First-principles data

Task: estimate the DFT-PBEsol result for KLiBeTe2 in No. 156.
Answer: lowest optical-branch frequency at the BZ center (negative for an imaginary mode) 56.06 cm-1, average ε_∞ 5.683, n_∞ (orientational average) 2.384 and refractive index difference n_e − n_o -0.205

Task: estimate the SevenNet-0 (machine-learned potential) result for Cs2SbO3F in No. 107.
Answer: formation energy from the elements -1.8 eV/atom

Task: estimate the DFT-PBEsol result for Li2NaInCl6 in R3 (-1.6% biaxial strain in the (10-10) plane) (remark: without LO-TO splitting).
Answer: highest optical phonon frequency at Γ 294 cm-1

Q: What does PET-MAD-S 1.6 (machine-learned potential) give for Cs5AgI4 in I4/mmm (remark: without LO-TO splitting)?
A: The highest optical phonon frequency at Γ is 70 cm-1.

Task: estimate the DFT-r2SCAN result for Ca2AgCd in No. 123.
Answer: formation energy from the elements -0.3 eV/atom

Task: estimate the TPSS result for Ti4In in Immm.
Answer: electronic DOS in a window of about ±0.4 eV centered on the Fermi energy 1.304 states/eV per atom

Q: What does DFT (LDA) give for HfZrTiTe6 in No. 156?
A: The cell volume per atom is 27 Å³ per atom.

Q: What does AM05 give for YTiNi4Ga2 in No. 187?
A: The cell volume per atom is 14 Å³ per atom.

Task: estimate the DFT-PBEsol result for Ta4NiAl in No. 97.
Answer: calculated band gap 0.0 eV

Q: What does DFT-PBEsol give for LiKAl2S4 in No. 82?
A: The m_e* is 0.35 m_0.

Task: estimate the DSH result for Mg2SiO4 in No. 164 (+1.5% biaxial strain in the (0001) plane, other dimensions held).
Answer: calculated smallest direct gap 8.599 eV
When unstrained Mg2SiO4 (forsterite, Pnma) is measured, the band gap is 7.8 eV.

Task: estimate the DFT (LDA) result for Pd2CuIn in P4/mmm (on the lattice of Ag2CuIn) (remark: doubtful).
Answer: Fermi velocity averaged over the Fermi surface 4.642 10⁵ m/s

Q: What does HSE06+BSE give for TeO3 in No. 167 (at 8 GPa)?
A: The n at 589 nm including e–h interaction is 2.179.

Q: What does PET-MAD-S 1.6 (machine-learned potential) give for In2AgZn in No. 99?
A: The cell volume per atom is 20 Å³ per atom.

Task: estimate the rev-vdW-DF2 result for L12 Ni3Sn in No. 221.
Answer: electronic DOS in a window of about ±0.2 eV centered on the Fermi energy 0.720 states/eV per atom and Fermi velocity averaged over the Fermi surface 1.468 10⁵ m/s

Task: estimate the revTPSS result for CuSb2 in Pnnm.
Answer: cell volume per atom 22 Å³ per atom

Task: estimate the DFT-r2SCAN result for Al6P5As in No. 25 (remark: without LO-TO splitting).
Answer: highest optical phonon frequency at Γ 465 cm-1

Task: estimate the TM result for Sc3FeRh2 in No. 123.
Answer: formation energy from the elements -0.6 eV/atom

Q: What does DFT-HSE06 give for NbIr4 in I4/m?
A: The formation energy from the elements is -0.4 eV/atom.

Task: estimate the MACE-MPA-0 (machine-learned potential) result for La6LuScO2 in Fm-3m (+0.5% biaxial strain in the (001) plane).
Answer: ΔE vs. the undeformed cell 0.333 meV atom⁻¹ and mean biaxial stress (tension positive) 0.388 GPa

Task: estimate the DFT-HSE06 result for HfTi2B6 in P6/mmm (on the lattice of HfZr2B6).
Answer: calculated band gap 0.0 eV

Q: What does PET-MAD-S 1.6 (machine-learned potential) give for Li4RaSb2 in No. 166?
A: The single-crystal elastic constant C44 is 13.52 GPa, the Voigt-Reuss-Hill Poisson ratio ν_VRH is 0.213, the polycrystalline longitudinal elastic wave velocity v_l is 3.438 km/s, the polycrystalline shear wave velocity is 2.076 km/s and the Debye temperature (elastic) is 230.9 K.

Q: What does DFT-r2SCAN give for AgBiOTe in P4/nmm (+0.75% shear strain between [001] and [110]) (remark: without LO-TO splitting)?
A: The highest optical phonon frequency at Γ is 374 cm-1.

Task: estimate the HSE12s result for Sr2SnPbSi in No. 6.
Answer: electronic DOS in a window of about ±0.2 eV centered on the Fermi energy 0.314 states/eV per atom

Task: estimate the HSE06+D3(BJ) result for ZrSn2S4Se2 in No. 156 (+3% uniaxial strain along [11-20]).
Answer: cell volume per atom 23 Å³ per atom

Q: What does DFT-HSE06 give for Hf2AlSi2 in No. 71?
A: The calculated band gap is 0.0 eV.

Q: What does DFT-r2SCAN give for FeCo2Ga in Fm-3m?
A: The unit cell dimension a is 5.671 angstrom, the mass density is 8.865 g/cm3 and the mean nearest-neighbor separation is 2.456 angstrom.
Experimentally, it has a = 5.737 Å.

Q: What does SOGGA give for Mg2Zn2S3Te in R3m?
A: The formation energy from the elements is -0.8 eV/atom.

Task: estimate the DFT-r2SCAN result for K2AuI in No. 225.
Answer: reciprocal of the direction-averaged inverse hole effective mass 0.615 m_0

Q: What does DFT-r2SCAN give for Rb2PdF3Cl in Amm2 (remark: doubtful)?
A: The m_e* is 2.11 m_0.

Task: estimate the DFT (LDA) result for 3R-MoTe2 (remark: doubtful: it includes the strain energy of another functional's geometry).
Answer: energy relative to the 2H phase 4.87 meV atom⁻¹

Task: estimate the v2-sregTM result for NaCl-type SrO (-0.8% uniaxial strain along [111]).
Answer: calculated band gap 3.2 eV
Measurements on unstrained SrO (Fm-3m) find a band gap of 5.7 eV.